Au3Zn [R1]: calculated and measured properties

### Volume
| source | value | notes |
|---|---|---|
| r²SCAN | 16.63 Å³/atom | calculated |
| experiment | 16.28 Å³/atom | diffraction |